r2SCAN run on silver orthovanadate (space group R3c, No. 161) finished: atomic volume = 14.3 A^3/atom [experimental value: Ag3VO4 (C2/c): volume = 14.58 Å³/atom (100 K, diffraction)]
PBE run on MgScGe (space group Pnma, No. 62) finished: atomic volume = 19.8 A^3/atom
r2SCAN run on Sc2La2SrO7 (space group I4/mmm, No. 139) finished: atomic volume = 14.2 A^3/atom
r²SCAN+rVV10 run on Ca3PtN4 (space group Immm) finished: atomic volume = 12.9 A^3/atom